Al$_2$Cu$_4$NbTi (P4/mmm) (+2% equibiaxial strain in (001)) was studied in DFT-r2SCAN, where its atomic volume equals 13.9 Å³/atom.
InPd$_2$Mn (Fm$\bar{3}$m) (+3% equibiaxial strain in (001)) was studied in DFT (LDA), where its atomic volume equals 15.1 Å³/atom.
Sc4AsTe3 (Cmmm) was studied in DFT-r2SCAN, where its atomic volume equals 24.4 Å³/atom.
Hg$_4$Mg$_3$Se$_2$Te$_5$ (R3m) (under uniaxial strain of +1.6% in the [0001] direction) was studied in DFT-r2SCAN, where its atomic volume equals 32.8 Å³/atom.
Au3Pt4Si (P4/mmm) (at 9 GPa) was studied in DFT-r2SCAN, where its atomic volume equals 15.2 Å³/atom.
Al$_3$Ga$_5$N$_8$ (Amm2) was studied in DFT-PBEsol, where its atomic volume equals 11.0 Å³/atom.
Within PBEsol+D3(BJ), CaBa$_2$SeO$_6$ (Fm$\bar{3}$m) is found to have an atomic volume of 13.3 Å³/atom.
Within MACE-MPA-0 (machine-learned potential), CoFeVTi (F$\bar{4}$3m) (+0.8% equibiaxial strain in (001)) is found to have an atomic volume of 12.5 Å³/atom.
Ag$_6$Ni (R$\bar{3}$m) was studied in DFT-r2SCAN, where its atomic volume equals 16.4 Å³/atom.
Within DFT-PBEsol, scheelite lanthanum orthoniobate is found to have an atomic volume of 13.8 Å³/atom. As measured, LaNbO4 (C2/c) has a volume of 13.95 Å³/atom (diffraction).
Within SevenNet-0 (machine-learned potential), Ga5N3As2 (C2) is found to have an atomic volume of 16.3 Å³/atom.
C2H4Bi4 (Cc) was studied in PBEsol+D3, where its atomic volume equals 19.5 Å³/atom.
Within DFT-r2SCAN, B2 iron monosilicide (+0.5% equibiaxial strain in (111)) is found to have an atomic volume of 10.2 Å³/atom.
Ni$_6$Nb$_7$ mu phase was studied in DFT-PBEsol, where its atomic volume equals 14.0 Å³/atom.
Co$_2$Ni$_{13}$ (C2/m) was studied in DFT-PBEsol, where its atomic volume equals 10.4 Å³/atom.
Within PET-MAD-S 1.6+D3(BJ) (machine-learned potential), Au$_2$Na$_2$Rb$_2$SbP (Pm) is found to have an atomic volume of 28.0 Å³/atom.
Cu$_3$NS$_4$ (I$\bar{4}$2m) was studied in PET-OMat-S (machine-learned potential), where its atomic volume equals 15.9 Å³/atom.
Hf3ZrC2 (Pm) (-1% uniaxial strain along [010]) was studied in DFT-r2SCAN, where its atomic volume equals 16.4 Å³/atom.
Within DFT-PBEsol, Co$_4$Fe$_3$Si (Cmmm) is found to have an atomic volume of 10.8 Å³/atom.
LaBaNSe (Pca2$_1$) was studied in DFT-r2SCAN, where its atomic volume equals 30.4 Å³/atom.
Pd$_2$SrB$_2$ (Fddd) was studied in DFT-r2SCAN, where its atomic volume equals 16.0 Å³/atom.
3R-niobium(IV) sulfide (R3m) (at 1 GPa) was studied in vdW-DF-cx, where its atomic volume equals 18.5 Å³/atom.
Within PET-OMAD-S (machine-learned potential), PbTi$_3$ (I4/mmm) is found to have an atomic volume of 18.0 Å³/atom.
C$_2$H$_{12}$N$_{12}$O$_4$ (C2/c) (at 3 GPa) was studied in PET-MAD-S 1.6+D3(BJ) (machine-learned potential), where its atomic volume equals 8.1 Å³/atom. In experiments on C2H12N12O4 (C2/c) at ambient pressure, the volume is 9.21 Å³/atom (173 K, diffraction).
Within DFT-PBEsol, InZnPt$_2$Mg$_2$ (P$\bar{4}$m2) (at 8 GPa) is found to have an atomic volume of 18.2 Å³/atom.
Zn$_2$MgCd$_3$Se$_5$Te (Cm) was studied in PET-OMAD-S (machine-learned potential), where its atomic volume equals 26.8 Å³/atom.
PtSeO4 (Cmcm) (at 5 GPa) was studied in DFT-r2SCAN, where its atomic volume equals 11.4 Å³/atom.
FeAs (I41md) was studied in r²SCAN+rVV10, where its atomic volume equals 14.6 Å³/atom. In experiments on FeAs (Pnma), the volume is 13.81 Å³/atom (diffraction).
AlScMgTe$_4$ (I$\bar{4}$) (under uniaxial strain of -0.5% in the [110] direction) was studied in DFT-PBEsol, where its atomic volume equals 33.3 Å³/atom.
MoNbBa$_2$O$_6$ (Fm$\bar{3}$m) (at 5 GPa) was studied in DFT-r2SCAN (remark: not the ground state; doubtful), where its atomic volume equals 13.4 Å³/atom.
Within mBEEF, Zn$_2$Ta (Fd$\bar{3}$m) is found to have an atomic volume of 14.3 Å³/atom.
Zr4GeC2Se (P-6m2) was studied in DFT-PBEsol, where its atomic volume equals 16.1 Å³/atom.